According to HSE06@PBE, YSi2TaO8 (I-4m2) (+1% uniaxial strain along [100]) has a calculated bandgap of 5.29 eV.
According to DFT-PBE, Co2Al9 (P21/c) has a calculated bandgap of 0.00 eV.
At the DFT-HSE06 level, BaIn2 (P4/nmm, #129) shows a calculated bandgap of 0.00 eV.
According to DFT-HSE06, Sc2PbSnO6 (R3, #146) has a calculated bandgap of 3.47 eV.
According to HSE06@PBE, ordered Mg0.5Zn0.5O (Cm, #8) (56% unlike-species pairs, Cm ordering) has a calculated bandgap of 3.78 eV. Experiment gives Mg0.5Zn0.5O (alloy, P63mc) a band gap of 4.5 eV (film).
According to DFT-PBE, cubic lithium sulphide has a calculated bandgap of 3.37 eV.
At the DFT-PBEsol level, YSc2InN4 (P2/m, #10) (uniaxial strain ∥ [001]: +0.5%) shows a calculated bandgap of 0.73 eV.
According to HSE06@PBE, ordered InSe0.5S0.5 (P-6m2, #187) has a calculated bandgap of 1.17 eV.
At the GW (G₀W₀@LDA) level, h-boron nitride (at a pressure of 3 GPa) shows a calculated bandgap of 4.48 eV. Measurements on BN (hexagonal, P63/mmc) at ambient pressure find a band gap of 6.4 eV (approximate).
According to MS2, Sc2Se2Te (R3m) has a calculated bandgap of 0.47 eV.
According to PBE0@PBE, Sr3ZrHf2O9 (P4/mmm) has a calculated bandgap of 6.11 eV.
According to LDA (VWN), ScTaO4 (P-4m2) has a calculated bandgap of 2.51 eV.